formula & space group & system & method & result & measured \\
\hline
alpha-cristobalite SiO$_{2}$ & - & Ge dopant on a Si site (GeSi), on 1 of 8 sublattice sites & GGA-PBEsol & lattice parameter a 5.037 Å; length of lattice vector c 7.019 Å; average nearest-neighbor distance at the 4-coordinate dopant site 1.737 Å; atomic volume change ΔΩ/Ω$_{0}$ -0.622 % & - \\
cubic BaB$_{6}$ & Pm$\bar{3}$m & Sr dopant on a Ba site (SrBa), on 1 of 4 sublattice sites & r²SCAN & lattice parameter a 4.250 Å; average nearest-neighbor distance at the 24-coordinate dopant site 3.127 Å; atomic volume change ΔΩ/Ω$_{0}$ -1.279 % & - \\
Sn3GeO8 & R-3 & - & r²SCAN & lattice parameter a 7.011 Å; length of lattice vector c 8.853 Å & - \\
rhombohedral Ge$_{5}$SiN$_{8}$ & R$\bar{3}$m & Ga dopant on a Ge site (GaGe) (4-fold site), on 1 of 10 sublattice sites & GGA-PBEsol & lattice parameter a 5.768 Å; length of lattice vector c 14.18 Å; average nearest-neighbor distance at the 4-coordinate dopant site 1.928 Å; atomic volume change ΔΩ/Ω$_{0}$ 0.717 % & - \\
CoIrSi4 & P4/mmm & - & GGA-PBE & lattice parameter a 3.844 Å; length of lattice vector c 5.750 Å; crystallographic density D$_{x}$ 7.102 g/cc; average nearest-neighbor distance 2.352 Å; minimum distance between any two atoms 2.327 Å & - \\
tetragonal ZrVSi & P4/nmm & - & GGA-PBE & lattice parameter a 3.687 Å; length of lattice vector c 7.237 Å; crystallographic density D$_{x}$ 5.748 g/cc; average nearest-neighbor distance 2.617 Å; minimum distance between any two atoms 2.559 Å & a = 3.695, c = 7.212 Å (diffraction) \\
GeSe & - & sheet & GGA-PBE & lattice parameter a 3.972 Å; lattice parameter b 4.262 Å; thickness between the outermost atoms 2.617 Å & - \\
orthorhombic AlB$_{2}$P$_{3}$ & Cmc2$_{1}$ & - & GGA-PBE & lattice parameter a 10.32 Å; lattice parameter b 5.955 Å; length of lattice vector c 5.613 Å & - \\
SnGeSeTe & R3m & - & GGA-PBEsol & lattice parameter a 4.181 Å; length of lattice vector c 20.90 Å; crystallographic density D$_{x}$ 6.264 g/cc; average nearest-neighbor distance 2.852 Å; minimum distance between any two atoms 2.851 Å & - \\
monoclinic SnGeSi$_{4}$ & Cm & - & r²SCAN & lattice parameter a 11.13 Å; lattice parameter b 3.983 Å; length of lattice vector c 13.26 Å; crystallographic density D$_{x}$ 3.432 g/cc; average nearest-neighbor distance 2.396 Å; β (conventional cell) 91.60 degrees & - \\
Ga2InN3 & P-3m1 & Sn substituting for In, 1 in 4 & GGA-PBE & lattice parameter a 3.147 Å; length of lattice vector c 7.703 Å; average nearest-neighbor distance at the 6-coordinate dopant site 2.265 Å; atomic volume change ΔΩ/Ω$_{0}$ 1.535 % & - \\
monoclinic Ge$_{3}$Sn$_{3}$N$_{8}$ & C2 & Al dopant on a Ge site (AlGe) (site 1 of 2), 8.33% Al doping & GGA-PBEsol & lattice parameter a 9.992 Å; lattice parameter b 7.154 Å; length of lattice vector c 6.986 Å; average nearest-neighbor distance at the 4-coordinate dopant site 1.874 Å; atomic volume change ΔΩ/Ω$_{0}$ 0.251 % & - \\
ZrCuSiAs & P4/nmm & Ni substituting for Si, 12.5% Ni & r²SCAN & lattice parameter a 3.652 Å; length of lattice vector c 9.641 Å; average nearest-neighbor distance at the 8-coordinate dopant site 2.672 Å; atomic volume change ΔΩ/Ω$_{0}$ -0.697 % & - \\
rock-salt HfN & Fm$\bar{3}$m & B dopant on a N site (BN), on 1 of 16 sublattice sites & GGA-PBE & lattice parameter a 4.565 Å; average nearest-neighbor distance at the 6-coordinate dopant site 2.276 Å; atomic volume change ΔΩ/Ω$_{0}$ 1.149 % & - \\
monoclinic HfTiSi$_{2}$ & P2$_{1}$/m & Nb dopant on a Hf site (NbHf), on 1 of 8 sublattice sites & GGA-PBE & lattice parameter a 5.134 Å; lattice parameter b 3.705 Å; length of lattice vector c 6.730 Å; average nearest-neighbor distance at the 7-coordinate dopant site 2.685 Å; atomic volume change ΔΩ/Ω$_{0}$ -0.754 % & - \\
monoclinic IrPtGeSi & P2$_{1}$/m & - & GGA-PBEsol & lattice parameter a 5.449 Å; lattice parameter b 3.607 Å; length of lattice vector c 6.159 Å; crystallographic density D$_{x}$ 13.39 g/cc; average nearest-neighbor distance 2.422 Å; β (conventional cell) 90.59 degrees & - \\
γ-Nb4N3 & I4/mmm & O substituting for N (site 1 of 2), 6.67% O & GGA-PBEsol & lattice parameter a 4.363 Å; length of lattice vector c 8.577 Å; average nearest-neighbor distance at the 6-coordinate dopant site 2.240 Å; atomic volume change ΔΩ/Ω$_{0}$ 0.156 % & - \\
monoclinic KFeS$_{2}$ & C2/c & Se dopant on a S site (SeS), on 1 of 16 sublattice sites & GGA-PBE & lattice parameter a 7.127 Å; lattice parameter b 11.54 Å; length of lattice vector c 5.294 Å; average nearest-neighbor distance at the 2-coordinate dopant site 2.350 Å; atomic volume change ΔΩ/Ω$_{0}$ 0.970 % & - \\
tetragonal Cu$_{2}$InGaS$_{4}$ & I$\bar{4}$ & - & GGA-PBE & lattice parameter a 5.483 Å; length of lattice vector c 10.98 Å & - \\
double perovskite LiBa$_{2}$ReO$_{6}$ & - & - & GGA-PBEsol & lattice parameter a 8.079 Å; crystallographic density D$_{x}$ 7.102 g/cc; average nearest-neighbor distance 2.107 Å; minimum distance between any two atoms 1.885 Å & a = 8.121 Å (single crystal, single-crystal diffraction) \\
monoclinic NiCu$_{2}$ & C2/m & - & GGA-PBE & lattice parameter a 11.04 Å; lattice parameter b 2.534 Å; length of lattice vector c 5.088 Å; crystallographic density D$_{x}$ 8.914 g/cc; average nearest-neighbor distance 2.514 Å; β (conventional cell) 103.5 degrees & - \\
rhombohedral Cu$_{4}$ICl$_{3}$ & R3m & Te dopant on an I site (TeI), (111) biaxial strain ε$_{∥}$ = -1% (ordered-cell indexing), 1 of 4 sublattice sites & GGA-PBEsol & lattice parameter a 7.671 Å; length of lattice vector c 9.534 Å; average nearest-neighbor distance at the 4-coordinate dopant site 2.443 Å; atomic volume change ΔΩ/Ω$_{0}$ 0.085 % & - \\
orthorhombic Al$_{2}$InN$_{3}$ & Cmc2$_{1}$ & P dopant on a N site (PN) (3-fold site), on 1 of 18 sublattice sites & GGA-PBE & lattice parameter a 9.913 Å; lattice parameter b 5.732 Å; length of lattice vector c 5.339 Å; average nearest-neighbor distance at the 3-coordinate dopant site 2.239 Å; atomic volume change ΔΩ/Ω$_{0}$ 3.901 % & - \\
trigonal PbSi$_{5}$Ge$_{6}$ & P3m1 & Ga dopant on a Si site (GaSi) (site 3 of 5), 5% Ga doping & GGA-PBE & lattice parameter a 4.040 Å; length of lattice vector c 20.10 Å; average nearest-neighbor distance at the 4-coordinate dopant site 2.461 Å; atomic volume change ΔΩ/Ω$_{0}$ -0.015 % & - \\